Calculations on BiAuPdSn [P3m1] with DFT-PBEsol yield a calculated density of 11.71 g cm⁻³, an average nearest-neighbor distance of 2.765 Å, an a of 4.298 Å, a c lattice constant of 5.590 Å and a mean Bi-site bond distance (CN = 6) of 2.866 Å. Calculations on ScGaO3 [R32] with SevenNet-l3i5 (machine-learned potential) yield an elastic modulus C44 of 66.63 GPa, a Voigt-Reuss-Hill Poisson ratio ν_VRH of 0.319, a v_L (polycrystal) of 7.566 km s⁻¹, an isotropic aggregate V_S of 3.899 km s⁻¹ and a Debye temperature from elastic wave velocities of 584.1 K. With HSE06@PBE, we obtain for lanthanum yttriate (LaYO3) [P3m1, no. 156] (-1.5% biaxial strain in the (10-10) plane) a calculated E_g^dir of 6.192 eV. Calculations on B2 AlRu [Pm-3m] with DFT-r2SCAN yield a DOS within ~0.2 eV of E_F of 0.757 states/eV per atom and a Fermi-surface average of v_F of 5.816 10⁵ m/s. Calculations on CdSnSe2 [P-6m2, no. 187] (at 6 GPa) with r²SCAN+rVV10 yield a DOS within ~0.2 eV of E_F of 0.448 states/eV per atom. With DFT-PBEsol, we obtain for LaBi2O4Cl [P4/mmm, no. 123] a direction-averaged hole mass m_h (harmonic mean) of 0.987 m_0, a Voigt–Reuss–Hill shear modulus of 29.36 GPa, a Hill-averaged Young's modulus of 77.31 GPa, an elastic modulus C11 of 161.0 GPa and an elastic modulus C12 of 76.70 GPa. Experiment gives unstrained PbS (Fm-3m) a volume of 25.86 Å³/atom (120 K, diffraction). With DFT-PBEsol, we obtain for B1 lead monosulfide (+3.6% uniaxial strain along [111]) a cell volume per atom of 25.9 Å³/atom. Experiment gives PbTiO3 (tetragonal, P4mm) a highest zone-centre phonon of 794 cm⁻¹ (single crystal, A1(LO3) mode, Raman). Calculations on cubic perovskite lead(II) titanate with CHGNet 0.3.0 (machine-learned potential) (remark: without LO-TO splitting) yield a highest optical phonon frequency at Γ of 392 cm-1. With revPBE, we obtain for ordered Ba0.5Sr0.5Mg2P2 [P-3m1, no. 164] a conduction-band effective mass of 0.52 m_0. Calculations on Pt2In3Al [Cmmm] (-4.5% biaxial strain in the (001) plane) with DFT-PBEsol (remark: doubtful) yield a strain energy E_s of 46.91 meV atom⁻¹. With DFT-PBEsol, we obtain for scandium orthotantalate (ScTaO4) [Pnc2, no. 30] (+1.6% uniaxial strain along [001], other dimensions held) a strain energy E_s of 2.379 meV atom⁻¹ and a σ (uniaxial, tension positive) of 4.076 GPa. Calculations on CuNiAlF6 [P321] with PBE+U yield an a of 8.729 Å and a c lattice constant of 4.708 Å. Calculations on Pd7Ge2Si2 [P3m1, no. 156] with DFT-PBEsol yield a formation enthalpy of -0.46 eV/atom. With DFT-r2SCAN, we obtain for ordered CdS0.25Te0.5Se0.25 [Pmm2, no. 25] an a of 4.454 Å, a lattice parameter b of 8.915 Å, a c lattice constant of 6.247 Å, a calculated density of 5.462 g cm⁻³ and an average nearest-neighbor distance of 2.664 Å. Experiment gives CsO (Immm) a volume of 26.11 Å³/atom (diffraction). Calculations on caesium peroxide (CsO) [Immm, no. 71] with DFT-PBEsol yield a cell volume per atom of 25.4 Å³/atom. Calculations on NaSr2OsS6 [Fm-3m, no. 225] (at 3 GPa) with DFT-PBE yield a DOS within ~0.2 eV of E_F of 0.888 states/eV per atom.